Simulation summary

[GW (G₀W₀@r2SCAN)] Ga2Te5 (space group I4/m), Sc substituting for Ga, 1 in 8: calculated largest spacing between adjacent energy levels near the Fermi level = 1.779 eV, calculated energy gap between occupied and unoccupied states = 1.779 eV [lab value: Ga2Te5 (I4/m): smallest direct gap = 1.36 eV (film, optical absorption corrected for scattering)]
[PBEsol] wadsleyite (magnesium orthosilicate), silicon-site chromium, site fraction 1/4: ΔE_sub = 3.57 eV
[HSE06] La3NbO7 (space group Cmcm): calculated band gap = 4.47 eV [lab value: La3NbO7 (phase not stated): band gap = 3.9 eV (powder)]
[r2SCAN] MgZr3 (space group Fmmm): near-Fermi-level density of states (DOS, window half-width ≈ 0.4 eV) = 0.947 states/eV per atom, Hill shear modulus = 43.24 GPa, modulus of elasticity (Hill average) = 110.3 GPa, ν_VRH = 0.275, polycrystalline longitudinal sound velocity = 5.032 km/s, S-wave velocity of the polycrystalline material = 2.804 km/s
[PBEsol] Sc2CoNiGa10 (space group P4/mmm), neutral carbon interstitial defect, 28 atoms/cell: near-Fermi-level density of states (DOS, window half-width ≈ 0.4 eV) = 0.339 states/eV per atom
[r2SCAN] (111)-oriented thallium hexachloroplatinate surface (space group Fm-3m), 11.2 Å thick film: ionization energy = 7.04 eV
[r2SCAN] Y2Co12P7 (space group P-6), yttrium-site scandium (15-fold site), site fraction 1/4 (remark: doubtful: the cells may differ in a second way, such as a distortion that only some of them made, so their differences needn't come from the stated change): total magnetic moment per cell = 14.26 μ_B
[r2SCAN] (10-10)-oriented Ba2MgSn6 surface (space group P-3m1), 6.0 Å thick film (remark: doubtful): near-Fermi-level density of states (DOS, window half-width ≈ 0.2 eV) = 0.389 states/eV per atom
[r2SCAN] MgCd5HgTe7 (space group P1): a = 4.635 Å, b lattice parameter = 10.34 Å, c-axis lattice parameter = 11.34 Å
[r2SCAN] Zr2Co3Al (space group P63/mmc), cobalt-site platinum, 16.7% Pt doping: a = 5.120 Å, c-axis lattice parameter = 7.737 Å, average distance from the dopant site to its 12 nearest neighbors = 2.742 Å, relative change in volume per atom = 3.607 %
[HISS] (11-20)-oriented LiRaFeF6 surface (space group P312), 5.3 Å thick film: ionization energy = 9.61 eV
[r2SCANh] SnPtS4 (space group P-3m1), neutral sulfur monovacancy (site 1 of 4), 36 atoms/cell: calculated largest spacing between adjacent energy levels near the Fermi level = 1.336 eV, calculated energy gap between occupied and unoccupied states = 1.336 eV
[r2SCAN] Ir4CuAl5 (space group P4/mmm), copper-site iron, site fraction 1/4: near-Fermi-level density of states (DOS, window half-width ≈ 0.4 eV) = 0.195 states/eV per atom, spin polarization near E_F = -5.66 %, total magnetic moment per cell = 1.393 μ_B, highest spin moment of any atom = 1.698 μ_B
[HSE06] (11-20)-oriented Ru4RhNi surface (space group P3m1), 4.0 Å thick film: work function φ = 4.35 eV
[LDA+U] FrCsMn2Br6 (space group P-6m2) (remark: not the ground state): S-wave velocity of the polycrystalline material = 1.254 km/s, elastic-constant Debye temperature T_D = 134.4 K
[HISS] (111)-oriented Ti2Rh6B surface (space group Fm-3m), 18.0 Å thick film: calculated band gap = 0.00 eV
[LDA] beta-CuCNS (space group P63mc), copper-site rhodium, 5.56% Rh doping: total magnetic moment per cell = 1.966 μ_B, highest spin moment of any atom = 1.051 μ_B
[r2SCAN] In5GaP2As4 (space group P3m1): calculated energy gap between occupied and unoccupied states = 0.121 eV
[PBEsol] In4Ga3As6Sb (space group R3m), neutral antimony on the indium site (site 4 of 4), 42 atoms/cell (remark: doubtful): total magnetic moment per cell = 0.247 μ_B, highest spin moment of any atom = 0.041 μ_B
[BEEF-vdW] SrZn3 (space group C2/m): near-Fermi-level density of states (DOS, window half-width ≈ 0.4 eV) = 0.497 states/eV per atom
[HSE06] Sr2CaO3 (space group P-3m1): a = 3.559 Å, c-axis lattice parameter = 8.739 Å, D_calc = 4.561 g/cc, average nearest-neighbor distance = 2.505 Å, separation of the closest pair of atoms = 2.460 Å
[SOGGA] Ca2Pd6Ge3 (space group P-62m) (remark: doubtful: it includes the strain energy of another functional's geometry): formation enthalpy = -0.62 eV per atom
[PBEsol] Gd3Au3Bi4 (space group I-43d), bismuth-site silicon, site fraction 1/16 (remark: doubtful): total magnetic moment per cell = 83.38 μ_B, highest spin moment of any atom = 6.944 μ_B
[HSE06] Rb2PdPtO4 (space group Amm2), (010) surface, 9.7 Å film: near-Fermi-level density of states (DOS, window half-width ≈ 0.2 eV) = 0.499 states/eV per atom